Formula	Space group	System	measured	Theory	Remark	Result
SnGeSi$_{2}$O$_{8}$	C2, monoclinic	iron on the germanium site ($\mathrm{Fe_{Ge}}$), 1 in 4	-	PBE0	-	calculated widest gap in the density of states around E$_{F}$ 3.086 eV; calculated E$_{gap}$ (HOMO-LUMO) 3.086 eV; total magnetic moment per cell 4 Bohr magnetons; largest local spin magnetic moment μ$_{spin}$ 3.089 Bohr magnetons
rock-salt RbH	Fm-3m	neutral Cu interstitial, 32-atom cell, H-rich	-	PBE+D3(BJ)	doubtful: it includes the strain energy of another functional's geometry	ΔE$_{f}$ 2.32 eV
Ti$_{2}$InC MAX phase	-	neutral missing carbon atom ($\mathrm{v_{C}}$), 32-atom cell, from the pure elements	-	DFT-r2SCAN	doubtful: it includes the strain energy of another functional's geometry	ΔE$_{f}$ 3.60 eV
Ru$_{2}$ZnSi (110) surface	P4/mmm, tetragonal	6.2 Å film	-	DFT-PBEsol	-	near-Fermi-level density of states (DOS, window half-width ≈ 0.2 eV) 1.051 states/eV per atom
CdHgBeTe$_{3}$ (11-20) surface	P3m1, trigonal	8.9 Å film	-	DFT-PBE	-	conduction band minimum below the vacuum level 3.98 eV
In$_{7}$AlP$_{2}$As$_{6}$	Pm, monoclinic	-	-	MACE-MPA-0 (machine-learned potential)	-	formation energy per atom -0.27 eV atom⁻¹
orthorhombic dibarium silicate	-	-	a = 7.507, b = 5.811, c = 10.22 Å (powder XRD, on the paper's own axes)	DFT-PBEsol	-	lattice constant a 7.488 angstrom; cell parameter along the b axis 5.768 angstrom; lattice constant c 10.22 angstrom
Cd$_{8}$S$_{7}$Se	Cmmm, orthorhombic	phosphorus on the sulfur site ($\mathrm{P_{S}}$) (site 2 of 3), 7.14% P	-	DFT-PBEsol	doubtful: the moment doesn't fit the electron count, so bands are partly filled on this k-mesh	total magnetic moment per cell 0.553 Bohr magnetons; largest local spin magnetic moment μ$_{spin}$ 0.102 Bohr magnetons
niobium monoarsenide (100) surface	I4$_{1}$md, tetragonal	3.5 Å film	-	DFT-PBE	-	E$_{vac}$ − E$_{F}$ 4.83 eV
In2PSb	R3m	-	-	SevenNet-l3i5 (machine-learned potential)	-	cell volume per atom 31.6 Å3/atom
AuCu3-type ScPd$_{3}$	-	neutral missing palladium atom ($\mathrm{v_{Pd}}$), 32-atom cell	-	DFT-PBEsol	-	average outward displacement of the defect's nearest neighbors -0.033 angstrom; largest displacement magnitude among host-lattice atoms 0.048 angstrom
Ge$_{5}$SiAsP$_{5}$	-	2D form	-	DFT-r2SCAN	doubtful	conduction band minimum below the vacuum level 4.06 eV
SiGe	R-3m	(11-20) surface, 5.9 Å film, hydrogen-capped	-	DFT-PBE	-	conduction band minimum below the vacuum level 3.21 eV
osbornite (titanium(III) nitride)	-	oxygen on the nitrogen site ($\mathrm{O_{N}}$), 1 in 16	-	WC	-	near-Fermi-level density of states (DOS, window half-width ≈ 0.4 eV) 0.415 states/eV per atom
TiGe2O6	C2	(001) surface, 11.6 Å film	-	r2SCAN+rVV10	-	calculated band gap E$_{g}$ 4.08 eV
MgCo$_{6}$Ge$_{6}$	P6/mmm, hexagonal	-	-	DFT (LDA)	-	near-Fermi-level density of states (DOS, window half-width ≈ 0.4 eV) 0.578 states/eV per atom
tantalum(III) nitride	-	thin (11-20)-oriented layer, about 7 Å thick, with V for the outermost Ta	-	DFT-PBEsol	-	E$_{vac}$ − E$_{F}$ 4.10 eV
aluminium antimonide	F-43m, cubic	-	a = 6.136 Å (zincblende, 298 K), density = 4.26 g/cm³ (cubic, 298 K)	DFT-r2SCAN	-	lattice constant a 6.183 angstrom; volumetric mass density 4.179 g/cm3; average distance from each atom to its closest neighbor 2.678 angstrom; shortest interatomic distance 2.678 angstrom
Hf$_{2}$ZrS$_{6}$	C2/m, monoclinic	2D form, 2 layers	-	PBE+D3(BJ)	-	reciprocal of the direction-averaged inverse hole effective mass 0.259 m_0
Ag$_{4}$BrCl$_{3}$	Pm-3m, cubic	-	-	DFT-PBE	-	θ$_{D}$ from elastic constants 136.2 K
MoCoNiSi$_{3}$	R3m, rhombohedral	-	-	DFT-PBEsol	-	cell volume per atom 13.3 Å3/atom
Pd$_{4}$SiGe$_{3}$	R3, rhombohedral	-	-	DFT-r2SCAN	doubtful: it includes the strain energy of another functional's geometry	formation energy per atom -0.27 eV atom⁻¹
Cu$_{2}$Al$_{3}$ (10-11) surface	R-3m, rhombohedral	7.3 Å film	-	DFT-PBE	-	E$_{vac}$ − E$_{F}$ 4.19 eV
D022 Ni$_{3}$Nb (100) surface	-	5.5 Å film	-	DFT-PBE	-	average distance from each atom to its closest neighbor 2.508 angstrom; slab thickness between the outermost nuclei 3.642 angstrom; shortest interatomic distance 2.484 angstrom
Sn$_{2}$S$_{3}$Se	C2/m, monoclinic	2D form, 2 layers	-	r2SCAN+D3(BJ)	-	average distance from each atom to its closest neighbor 2.584 angstrom; distance between the outermost atomic planes 9.367 angstrom; mean interlayer spacing ⟨d⟩ 6.066 angstrom
FePI	Pmn2$_{1}$, orthorhombic	neutral missing phosphorus atom ($\mathrm{v_{P}}$), 24-atom cell, from the pure elements	-	SevenNet-0 (machine-learned potential)	-	ΔE$_{f}$ 1.90 eV
WMoS$_{4}$	C2/m, monoclinic	2D form, 2 layers	-	PBE+D3(BJ)	-	conduction band minimum below the vacuum level 4.09 eV
Si2GeSn	P3m1	(11-20) surface, 4.1 Å film, hydrogen-capped	-	DFT-r2SCAN	-	conduction band minimum below the vacuum level 2.61 eV
CsW$_{3}$O$_{9}$	P6/mmm, hexagonal	neutral missing oxygen atom ($\mathrm{v_{O}}$) (4-fold site), 26-atom cell, from the pure elements	-	DFT-PBEsol	-	ΔE$_{f}$ 5.29 eV
NaKCl$_{2}$ (11-20) surface	R-3m, rhombohedral	6.4 Å film	-	HSE06@PBE	-	calculated minimum direct band gap 5.369 eV
Fe$_{7}$Ru	P-6m2, hexagonal	neutral missing iron atom ($\mathrm{v_{Fe}}$) (site 3 of 3), 24-atom cell	-	DFT (LDA)	doubtful: the cells may be in different spin or electronic states, so their differences needn't come from the stated change	near-Fermi-level density of states (DOS, window half-width ≈ 0.4 eV) 1.501 states/eV per atom
Cu$_{3}$Al$_{4}$	C2/m, monoclinic	-	-	DFT-PBE	-	cell volume per atom 14.2 Å3/atom